DFT results

Formula  Space group  System  experiment  Theory  Remark  Result
HfNi₆Ge₆  P6/mmm  -  -  r2SCAN  -  DOS near EF (about ±0.4 eV) 0.550 states/eV per atom; shear modulus (VRH average) 70.23 GPa; aggregate Young's modulus Y (VRH) 184.9 GPa; stiffness matrix element C11 237.5 GPa; stiffness matrix element C12 120.8 GPa; stiffness matrix element C13 107.8 GPa
CrAl₁₂  Im3̄  constrained to the CrPd₁₂ lattice  -  r2SCAN  -  DOS near EF (about ±0.4 eV) 0.366 states/eV per atom
Ga₂Al₄P₃Sb₃  P4̄m2  (001) plane strained biaxially by -2.4%  -  rMGGAC  -  conduction-band effective mass 0.29 m₀
C₃₈H₄₀Cl₆N₆O₂S₂  P1̄  2 GPa  -  DD-r2SCANH  -  theoretical band gap Eg 1.1 eV
Sb₈SeS₅  C2/m  -  -  HSE06+D3(BJ)  -  theoretical band gap Eg 0.0 eV
Mg2HgZnSeTe3  Pmm2  -  -  HSE06  -  formation energy from the elements -0.8 eV atom⁻¹
Hf₂NbTl  Cmcm  -  -  r2SCAN+SOC  -  theoretical band gap Eg 0.0 eV
TiCr₅Tl₂  P4̄m2  -  -  PET-OMat-S (machine-learned potential)  without LO-TO splitting  highest phonon wavenumber at q = 0 (without LO–TO splitting) 246 cm-1
VNbFe₄  F4̄3m  constrained to the VReFe₄ lattice  -  rMS-RPBEl  doubtful  DOS near EF (about ±0.2 eV) 1.043 states/eV per atom; spin polarization ratio near the Fermi energy -11.87 %; largest on-site spin moment 1.604 Bohr magnetons
KMg4Sb3  R-3m  -  -  MS2  -  formation energy from the elements -0.5 eV atom⁻¹
SrLaSn4  P2/m  -  -  PBEsol  -  volume 30 Å³/atom
SrCrF₆  Fm3̄m  -  -  SCAN+rVV10  -  formation energy from the elements -3.3 eV atom⁻¹
Ni3Sn  Fm-3m  at 8 GPa  Ni3Sn (Fm-3m) at ambient pressure: a = 5.98 Å (diffraction)  r2SCAN  -  lattice parameter a 5.792 Å; volumetric mass density 10.07 g cm⁻³; average distance from each atom to its closest neighbor 2.508 Å; smallest first-neighbour distance of nickel 2.508 Å; d_max from Ni to its first coordination shell 2.508 Å; relative volume change -3.871 %
Mn₅Ir₄  I4/mmm  12 GPa  -  v2-sregTM  not the ground state  net spin moment 0.5 μB/atom
Ca₂Ir₃As₄  P4mm  +0.75% axial strain in the [001] direction  -  TM  -  volume 19 Å³/atom
Mn₆CoAl  P4/mmm  -  -  WC  doubtful  DOS near EF (about ±0.2 eV) 1.133 states/eV per atom; spin polarization ratio near the Fermi energy 29.51 %; largest on-site spin moment 1.875 Bohr magnetons
CsZnP  P6̄m2  -2.4% axial strain in the [11̄00] direction  -  PBEsol+D3(BJ)  -  conduction-band effective mass 0.33 m₀
ZnMgAsO₄F  C2/c  -  -  r2SCAN  -  volume 11 Å³/atom
hexagonal uranium disilicide  -  (101̄0) plane strained biaxially by +3%  -  LDA  -  DOS near EF (about ±0.2 eV) 1.932 states/eV per atom; mean carrier speed at the Fermi energy 1.698 10⁵ m/s; spin polarization ratio near the Fermi energy 43.08 %; largest on-site spin moment 1.093 Bohr magnetons; E_strain 16.60 meV/atom; avg. in-plane stress (+ = tension) 5.216 GPa
ScPtCuGa  F4̄3m  -  -  PET-OMat-S (machine-learned potential)  without LO-TO splitting  highest phonon wavenumber at q = 0 (without LO–TO splitting) 238 cm-1
Ba₂BiBr  R3̄m  (0001) plane strained biaxially by -1%  -  PBEsol  -  volume 41 Å³/atom
MnPdPtO6  P-31c  spins alternating (0001) planes  -  r2SCAN+rVV10  -  theoretical Eg (direct) 1.708 eV
TiNbSb  P4/nmm  -  -  HSE06  -  volume 18 Å³/atom
HfTi₂Pt₄Sb₄  Fmm2  -  -  OFR2  -  theoretical band gap Eg 1.0 eV
Ru₉Pt  P6̄m2  -  -  PET-OMat-S (machine-learned potential)  -  bulk elastic modulus 288 GPa
Cd3ZnS3Te  P3m1  +1% uniaxial strain along [11-20]  -  r2SCAN  -  E_strain 0.317 meV/atom; uniaxial stress σ (positive in tension) 0.479 GPa
BeCu2GeS4  I-4  -0.5% biaxial strain in the (001) plane  -  PET-OMat-S+D3(BJ) (machine-learned potential)  -  E_strain 0.306 meV/atom; avg. in-plane stress (+ = tension) -0.591 GPa
Al₄BSb₅  I4̄m2  -  -  PET-OMAD-S (machine-learned potential)  -  formation energy from the elements 0.1 eV atom⁻¹
SrCaSn₂O₆  P4/mmm  -  -  DD-PBE0  -  theoretical band gap Eg 3.9 eV
Zr₄Ti₄ZnAg₃  I4mm  -  -  r2SCAN  -  formation energy from the elements -0.1 eV atom⁻¹
YScSe₂O₆F₂  Pm  -  -  r2SCAN  -  lattice parameter a 4.253 Å; b-axis length 6.845 Å; cell length c 6.427 Å; volumetric mass density 3.793 g cm⁻³; average distance from each atom to its closest neighbor 1.842 Å; β (conventional cell) 95.00 °
rock-salt NaCl  Fm-3m  +2.25% biaxial strain in the (110) plane  unstrained NaCl (Fm-3m): volume 21.99 Å³/atom (293 K, diffraction)  PET-OMAD-S (machine-learned potential)  -  volume 23 Å³/atom